First-principles data

Calculations on tetragonal LaC2 (space group I4/mmm) with DFT (PBE) yield a volume of 17.1 Å³ per atom. Experiment gives it a volume of 16.95 Å³/atom (diffraction).
With DFT (PBE), we obtain for NbTaLiNaO6 (space group C2) a volume of 13.4 Å³ per atom.
With PET-OMAD-S (machine-learned potential), we obtain for BAlIn2Sb2As2 (space group Amm2) a volume of 25.4 Å³ per atom.
With r2SCAN+rVV10, we obtain for wulfenite (lead(II) molybdate) (space group I41/a) a volume of 14.7 Å³ per atom. As measured, it has a volume of 14.90 Å³/atom (diffraction).
With DFT (PBE), we obtain for LiMgPdSn-type CoFeVSi a volume of 11.3 Å³ per atom.
Calculations on corundum-type gallia with PET-MAD-S 1.6+D3(BJ) (machine-learned potential) yield a volume of 9.6 Å³ per atom. Experimentally, Ga2O3 (C2/m) has a volume of 10.44 Å³/atom (273 K, diffraction).
Calculations on MgSn2O3 (space group P21/m) with MACE-MPA-0 (machine-learned potential) (remark: doubtful: it relaxed to a cell whose proportions differ from the given one's by over 8%) yield a volume of 18.8 Å³ per atom.
With PET-OMat-S (machine-learned potential), we obtain for MoNbTi2Si8 (space group C222) a volume of 14.1 Å³ per atom.
Calculations on lanthanum yttriate (LaYO3) (space group P3m1) with PET-OMat-S (machine-learned potential) yield a volume of 15.2 Å³ per atom.
With DFT (PBE), we obtain for TiMo5 (space group P4/mmm) a volume of 15.8 Å³ per atom.
Calculations on hydrophilite (calcium dichloride) with PET-OMat-S (machine-learned potential) yield a volume of 29.1 Å³ per atom. Measurements on it find a volume of 28.09 Å³/atom (diffraction).
With DFT (PBE), we obtain for Sn3CSi20 (space group P3m1) a volume of 20.9 Å³ per atom.
Calculations on PtPdGeSi (space group Pmn21) with DFT (r2SCAN) yield a volume of 15.6 Å³ per atom.
With rigid-ion Morse (force field), we obtain for TiZrSr2O6 (space group P4mm) (remark: doubtful) a volume of 13.2 Å³ per atom.
With EAM (force field), we obtain for Cu3Ni2 (space group Immm) a volume of 11.6 Å³ per atom.
With PET-OMat-S (machine-learned potential), we obtain for PtNi (space group R-3m) a volume of 13.5 Å³ per atom.
Calculations on Zr2N (space group P42/mnm) with DFT (PBEsol) yield a volume of 15.7 Å³ per atom.
Calculations on Ga3AlIn4S4Se4 (space group Pm) with PBE+D3(BJ) yield a volume of 25.3 Å³ per atom.
With DFT (PBE), we obtain for ditantalum carbide (Ta2C) (space group P-31m) a volume of 13.9 Å³ per atom. In the lab, Ta2C (P-3m1) shows a volume of 13.77 Å³/atom (293 K, diffraction).
With DFT-LDA, we obtain for lithium zinc antimonide (LiZnSb) (space group P63mc) a volume of 19.0 Å³ per atom.
With PET-MAD-S 1.6 (machine-learned potential), we obtain for ordered W0.5Mo0.5 (space group Cmmm) a volume of 15.9 Å³ per atom.
With DFT (r2SCAN), we obtain for ordered LiSe0.25S0.75 (space group P3m1) a volume of 17.0 Å³ per atom.
Calculations on CoZr2P (space group P21/m) with CHGNet 0.3.0 (machine-learned potential) yield a volume of 16.7 Å³ per atom.
Calculations on Ga2PBi (space group R3m) with DFT (PBE) yield a volume of 26.8 Å³ per atom.
Calculations on Al3GaAs4 (space group P-43m) with DFT-LDA yield a volume of 22.4 Å³ per atom.
With MACE-MPA-0 (machine-learned potential), we obtain for CoRh (space group R-3m) a volume of 13.0 Å³ per atom.
With DFT (PBE), we obtain for wurtzite BeO (space group P63mc) a volume of 7.0 Å³ per atom. As measured, BeO (P63mc) has a volume of 6.90 Å³/atom (diffraction).
Calculations on ordered Sn0.25Ge0.75 (space group P-4m2) with GFN1-xTB (tight binding) yield a volume of 26.1 Å³ per atom.
With DFT (r2SCAN), we obtain for ordered Sn0.375Ge0.625 (space group R3) a volume of 25.0 Å³ per atom.
Calculations on AlNi5 (space group C2/m) with MACE-MPA-0 (machine-learned potential) yield a volume of 11.2 Å³ per atom.
Calculations on ordered InP0.5As0.5 (space group R3m) with SevenNet-l3i5+D3(BJ) (machine-learned potential) yield a volume of 27.1 Å³ per atom.
Calculations on WTiZrHf2N5 (space group Imm2) with DFT (PBEsol) yield a volume of 10.7 Å³ per atom.